Calculated properties

Nd2Cd6S9 (space group P-31m) by r²SCAN → atomic volume 26.4 A^3/atom
LiAl3N2O2F12 (space group R-3m) by r2SCAN+rVV10 → atomic volume 11.6 A^3/atom
MgPo (space group P63mc) by r2SCAN+rVV10 → atomic volume 36.4 A^3/atom
Dy2Ni2Pb (space group P4/mbm) by GGA-PBEsol → atomic volume 19.5 A^3/atom
Ba2Fe4OS5 (space group P21) by r²SCAN → atomic volume 22.3 A^3/atom
KTlS (space group Pnma) by GGA-PBEsol → atomic volume 30.0 A^3/atom
Al2HfO5 (space group Cmcm) by r²SCAN → atomic volume 11.0 A^3/atom
Sc4As3Te (space group R-3m) by GGA-PBEsol → atomic volume 20.9 A^3/atom
HfNbC2 (space group I41/amd) by r²SCAN → atomic volume 11.8 A^3/atom
MgSi4C4 (space group R-3m) by r²SCAN → atomic volume 10.8 A^3/atom
SnTa2O6 (space group Pnma) by r²SCAN → atomic volume 13.8 A^3/atom [experimental value: SnTa2O6 (Cc): volume 12.85 Å³/atom (diffraction)]
Cs4Hg3Cd3Te6S2 (space group C2), no spin by r²SCAN → atomic volume 37.6 A^3/atom
Ni2SbAs (space group P-6m2) by r2SCAN+rVV10 → atomic volume 15.5 A^3/atom
ScZrTc4 (space group P-3m1) by r²SCAN → atomic volume 16.9 A^3/atom
Cs4Hf3O7(O2) (space group P-1) by r²SCAN → atomic volume 20.6 A^3/atom
Mg2MnIrO6 (space group R3) by r²SCAN → atomic volume 9.9 A^3/atom